compound & symmetry & case & theory & remark & atomic volume [Å3/atom] & measured \\
\hline
trigonal Ga₂NP & No. 156 & - & DFT (PBEsol) & - & 16 & - \\
tetragonal Cs₂PbSnI₆ & No. 123 & - & DFT (PBE) & - & 51 & - \\
Al2AsSb & P-4m2 & +2% biaxial strain in the (001) plane & DFT (PBE) & - & 27 & - \\
monoclinic TiSiN₂O & No. 9 & - & DFT (PBE) & - & 14 & - \\
tetragonal Ag₆InSn & No. 123 & -4.5% (001) biaxial strain & r2SCAN meta-GGA & - & 18 & - \\
hexagonal WSSe & No. 187 & - & PBE+D3(BJ) & - & 19 & - \\
hexagonal MoIr & No. 187 & - & r2SCAN meta-GGA & - & 15 & MoIr (Pmma): volume = 14.64 Å³/atom (diffraction) \\
orthorhombic PtNi₇Si₄ & No. 25 & - & DFT (PBEsol) & - & 11 & - \\
monoclinic ZrTiSiGe & No. 6 & at a pressure of 8 GPa & DFT (PBEsol) & - & 16 & - \\
monoclinic Sc₄InN₅ & No. 12 & -0.8% (001) biaxial strain & PET-MAD-S 1.6 (machine-learned potential) & - & 11 & - \\
monoclinic PdNi₃Ge₂Si₂ & No. 6 & - & SevenNet-0 (machine-learned potential) & - & 14 & - \\
tetragonal DyTiSi & No. 129 & - & r2SCAN meta-GGA & doubtful & 21 & - \\
WMoSi4 & Cmme & -1% biaxial strain in the (010) plane & CHGNet 0.3.0 (machine-learned potential) & - & 14 & - \\
Sc6InN7 & R-3m & at 6 GPa & PET-MAD-S 1.6 (machine-learned potential) & - & 11 & - \\
zinc-blende MgSe & No. 216 & - & SevenNet-0 (machine-learned potential) & - & 27 & - \\
cubic In₃GaP₄ & No. 215 & ε_[110] = -2.4%, uniaxial & PBE+D3(BJ) & - & 24 & - \\
cubic Cs₃YBr₆ & No. 225 & at a pressure of 3 GPa & DFT-LDA & - & 37 & - \\
cubic ScTiCo₄ & No. 216 & - & SevenNet-0 (machine-learned potential) & - & 13 & - \\
Ga2Al2N3As & Cm & -1.5% uniaxial strain along [001] & PET-OMAD-S (machine-learned potential) & - & 13 & - \\
cubic Li₃WCl₆ & No. 225 & - & DFT (PBEsol) & - & 22 & - \\
orthorhombic HfGeTe₄ & No. 36 & - & r2SCAN meta-GGA & - & 31 & volume = 29.03 Å³/atom (290 K, diffraction) \\
cubic La₂O₃ & No. 206 & - & DFT (PBE) & - & 19 & volume = 18.62 Å³/atom (diffraction) \\
NiCo2Te4 & Fd-3m & - & DFT (PBEsol) & - & 20 & - \\
cubic MnGa₄ & No. 229 & - & PET-OMat-S (machine-learned potential) & - & 18 & - \\